When ScInAuAl (space group Pmmm) (on the lattice of ScInGaAl) is calculated with DFT-PBEsol, the calculated VBM–CBM gap is 0.00 eV.
We ran WC on Li3F2Cl (space group P-3m1, no. 164) and found that its lowest optical phonon frequency at Γ (imaginary shown as negative) is 103.2 cm-1.
When GaCu2 (space group P-3m1, no. 164) is calculated with hybrid DFT (HSE06), the bulk modulus is 118 GPa.
We ran hybrid DFT (HSE06) on ordered Hf0.25Zr0.5Ti0.25O2 (space group Pm, no. 6) ((001) plane strained biaxially by +3%) and found that its calculated minimum direct band gap is 5.159 eV.
We ran hybrid DFT (HSE06) on AgCuZnGeS4 (space group I-4) and found that its formation energy from the elements is -0.52 eV per atom.
When CaSr2Ra3Se3Te3 (space group Cm, no. 8) is calculated with hybrid DFT (HSE06), the calculated VBM–CBM gap is 2.55 eV.
We ran DFT-PBEsol on ordered Al0.5In0.5VO4 (space group C2/m, no. 12) (remark: doubtful) and found that its directional harmonic mean hole mass ⟨1/m_h*⟩⁻¹ is 1.953 m₀.
When InLiS2 (space group Pmn21, no. 31) is calculated with hybrid DFT (HSE06), the electron effective mass is 0.30 m₀.
We ran DFT (r2SCAN) on InPd2Sr (space group P63/mmc, no. 194) (-1% strain applied along the [11-20] axis) and found that its electronic DOS in a window of about ±0.2 eV centered on the Fermi energy is 0.457 states/eV per atom, its strain energy is 0.370 meV per atom and its σ (uniaxial, tension positive) is -0.670 GPa.
We ran SOGGA11 on WNa3O3F3 (space group R3, no. 146) (+1.2% strain applied along the [0001] axis) and found that its calculated minimum direct band gap is 5.189 eV.
We ran MACE-MPA-0 (machine-learned potential) on ZnTa2O6 (space group C2/m) (remark: without LO-TO splitting) and found that its ω_max(Γ) is 849 cm-1.
We ran r2SCAN+D3(BJ) on SrRbCO3F (space group P-6m2, no. 187) and found that its calculated VBM–CBM gap is 4.81 eV.
When In4Au2Cu (space group R-3m, no. 166) is calculated with DFT-PBEsol, the volume is 21.4 A^3/atom.
When ScSbSe (space group P4/nmm, no. 129) (+1.5% strain applied along the [001] axis) is calculated with r2SCAN+SOC, the volume is 24.6 A^3/atom.
When NaLi2BiBr6 (space group R-3) (+0.75% biaxial strain in the (0001) plane) is calculated with DFT-PBEsol, the volume is 29.0 A^3/atom.
We ran MS0 on Hf4CO3 (space group Pm-3m, no. 221) and found that its volume is 11.7 A^3/atom.
We ran rVV10 on Sc2Se3 (space group Pnma, no. 62) and found that its Debye temperature derived from elastic moduli is 315.5 K.
When Sn2Pb3SeTe4 (space group I4mm, no. 107) (at 6 GPa) is calculated with PET-OMat-S (machine-learned potential) (remark: without LO-TO splitting), the ω_max(Γ) is 136 cm-1.
When FeBaO3 (space group Pm-3m, no. 221) ((001) plane strained biaxially by -1.5%) is calculated with PET-OMat-S (machine-learned potential) (remark: without LO-TO splitting), the ω_max(Γ) is 455 cm-1.
We ran mBEEF on Al3NAs2 (space group I-4m2) (+1.5% uniaxial strain along [110], other dimensions held) and found that its calculated minimum direct band gap is 0.709 eV.
When V3ZrC4 (space group Pmm2, no. 25) (constrained to the TiV3C4 lattice) is calculated with DFT (r2SCAN), the electronic DOS in a window of about ±0.2 eV centered on the Fermi energy is 0.450 states/eV per atom.
When TaBa2O4 (space group I4/mmm, no. 139) (at 2 GPa) is calculated with DFT (r2SCAN), the volume is 15.8 A^3/atom.
When CaScTiPt2 (space group I-4m2) is calculated with DFT-PBEsol, the electrical resistivity at 300 K is 48.3 uOhm cm.
We ran SevenNet-0 (machine-learned potential) on Pd5Ag2Cu (space group I4/mmm) and found that its formation energy from the elements is -0.03 eV per atom.
We ran DFT (r2SCAN) on Ca4PCl5 (space group C2/m, no. 12) (constrained to the Ca4PBr5 lattice) and found that its lowest optical phonon frequency at Γ (imaginary shown as negative) is 60.36 cm-1, its ⟨ε_∞⟩ is 3.070 and its n_∞ (orientational average) is 1.752.
We ran revTPSS on AlZnHf4C2 (space group P-6m2, no. 187) and found that its electronic DOS in a window of about ±0.2 eV centered on the Fermi energy is 0.549 states/eV per atom.
We ran hybrid DFT (HSE06) on AgLaMg2 (space group F-43m, no. 216) and found that its formation energy from the elements is -0.23 eV per atom.
We ran WC on La3Zn2Al (space group P4/mmm) and found that its electronic DOS in a window of about ±0.4 eV centered on the Fermi energy is 0.920 states/eV per atom.
When α-V2O5 (space group Pmmn) (+0.5% biaxial strain in the (001) plane) is calculated with DFT (r2SCAN), the unit cell dimension a is 3.559 Å, the lattice constant b is 11.58 Å, the c is 4.331 Å, the D_calc is 3.385 g/cc, the average nearest-neighbor distance is 1.689 Å and the shortest O–neighbor distance in the first coordination shell is 1.574 Å. When V2O5 (Pmmn) is measured, a = 11.493, b = 3.562, c = 4.369 Å (powder X-ray diffraction, on the paper's own axes). When unstrained V2O5 (Pmmn) is measured, the density is 3.357 g/cm³.
When Ni2LuP2 (space group P-3m1, no. 164) is calculated with DFT (r2SCAN), the formation energy from the elements is -1.00 eV per atom.
We ran MACE-MPA-0 (machine-learned potential) on GaTi2O (space group R3m, no. 160) and found that its lowest optical phonon frequency at Γ (imaginary shown as negative) is 104.9 cm-1.
We ran MACE-MPA-0+D3(BJ) (machine-learned potential) on ordered RhAsSe0.5S0.5 (space group Pm, no. 6) and found that its volume is 17.5 A^3/atom.